At the DFT-LDA level, the (001) surface plane of ruthenium (space group Fm-3m) (7.5 Å film) shows an electronic DOS in a window of about ±0.2 eV centered on the Fermi energy of 1.373 states/eV per atom.
At the r2SCAN meta-GGA level, the (100) surface plane of PtPdSi2 (space group Pmn21) (3.6 Å film) shows an electronic DOS in a window of about ±0.2 eV centered on the Fermi energy of 0.603 states/eV per atom.
According to optB88-vdW, Ag3In (space group C2/m) (remark: doubtful) has an electronic DOS in a window of about ±0.2 eV centered on the Fermi energy of 0.281 states/eV per atom.
At the DFT (PBEsol) level, the (110) surface plane of CsCl-type LaHg (11.1 Å film) shows an electronic DOS in a window of about ±0.2 eV centered on the Fermi energy of 1.102 states/eV per atom.
At the DFT-LDA level, the (100) surface plane of TiPtSi2 (space group Pmn21) (4.0 Å film) shows an electronic DOS in a window of about ±0.2 eV centered on the Fermi energy of 0.576 states/eV per atom.
At the r2SCAN meta-GGA level, the (001) surface of HfTa2Si6 (space group C222) (19.9 Å film) shows an electronic DOS in a window of about ±0.2 eV centered on the Fermi energy of 0.383 states/eV per atom.
At the DFT-LDA level, the (110) surface plane of CuPt (space group P4/mmm) (5.9 Å film) shows an electronic DOS in a window of about ±0.2 eV centered on the Fermi energy of 1.055 states/eV per atom.
At the DFT (PBE) level, the (001) surface of PdAu2 (space group I4/mmm) (11.8 Å film) shows an electronic DOS in a window of about ±0.2 eV centered on the Fermi energy of 0.442 states/eV per atom.
According to DFT (PBE), a sheet of 1T-TiSe2 (space group P-3m1) (2 layers) has an electronic DOS in a window of about ±0.2 eV centered on the Fermi energy of 0.279 states/eV per atom.
According to DFT (PBEsol), the (001) surface plane of CrB-type calcium monosilicide (5.8 Å film) has an electronic DOS in a window of about ±0.2 eV centered on the Fermi energy of 1.095 states/eV per atom.
According to DFT (PBE), the (11-20) surface plane of TaNbCN (space group R3m) (4.7 Å film) has an electronic DOS in a window of about ±0.2 eV centered on the Fermi energy of 0.599 states/eV per atom.
At the RPBE level, the (100) surface plane of LaNiSi (space group I41md) (10.5 Å film) shows an electronic DOS in a window of about ±0.2 eV centered on the Fermi energy of 0.774 states/eV per atom.
At the vdW-DF level, a thin (100)-oriented layer of CoCuAl (about 7 Å thick, with Sn for the outermost Al) shows an electronic DOS in a window of about ±0.2 eV centered on the Fermi energy of 0.870 states/eV per atom, a DOS spin polarization near EF of -18.64 % and a highest spin moment of any atom of 1.302 μB.
According to DFT (PBE), LiAgH3 (space group R3c) has an electronic DOS in a window of about ±0.2 eV centered on the Fermi energy of 0.111 states/eV per atom.
At the DFT-LDA level, a freestanding sheet of ferrous chloride (space group R-3m) (4 layers) shows an electronic DOS in a window of about ±0.2 eV centered on the Fermi energy of 0.817 states/eV per atom, a DOS spin polarization near EF of -100 % and a highest spin moment of any atom of 3.439 μB.
According to DFT (PBE), Fe2Ni3 (space group Immm) has an electronic DOS in a window of about ±0.2 eV centered on the Fermi energy of 0.863 states/eV per atom, a DOS spin polarization near EF of -63.43 % and a highest spin moment of any atom of 2.766 μB.
At the DFT-LDA level, the (001) surface of ZrGe (space group Pnma) (10.8 Å film) shows an electronic DOS in a window of about ±0.2 eV centered on the Fermi energy of 0.508 states/eV per atom.
Experimentally, Fe3Pt (Pm-3m) has an ordered moment of 2.7 μB (for Fe). According to DFT (PBE), L12-ordered Fe3Pt has an electronic DOS in a window of about ±0.2 eV centered on the Fermi energy of 1.132 states/eV per atom, a DOS spin polarization near EF of -37.68 % and a highest spin moment of any atom of 2.554 μB.
At the DFT (PBE) level, a thin (010)-oriented layer of cobalt monoboride (about 11 Å thick, with P for the outermost B) shows an electronic DOS in a window of about ±0.2 eV centered on the Fermi energy of 0.750 states/eV per atom.
At the DFT (PBE) level, the (100) surface plane of LaNi2P2 (space group I4/mmm) (4.0 Å film) shows an electronic DOS in a window of about ±0.2 eV centered on the Fermi energy of 0.570 states/eV per atom.
According to DFT (PBEsol), a thin (110)-oriented layer of lutetium monoselenide (about 10 Å thick, with Sc for the outermost Lu) has an electronic DOS in a window of about ±0.2 eV centered on the Fermi energy of 0.710 states/eV per atom.
According to PBE+D3(BJ), a freestanding sheet of 2H-lanthanum dibromide (1 layer) has an electronic DOS in a window of about ±0.2 eV centered on the Fermi energy of 1.486 states/eV per atom.
According to DFT (PBE), the (110) surface plane of CoNiAl2 (space group P4/mmm) (8.0 Å film) has an electronic DOS in a window of about ±0.2 eV centered on the Fermi energy of 0.624 states/eV per atom.
At the DFT (PBE) level, the (10-10) surface plane of SiPb (space group P63mc) (11.5 Å film) shows an electronic DOS in a window of about ±0.2 eV centered on the Fermi energy of 0.107 states/eV per atom.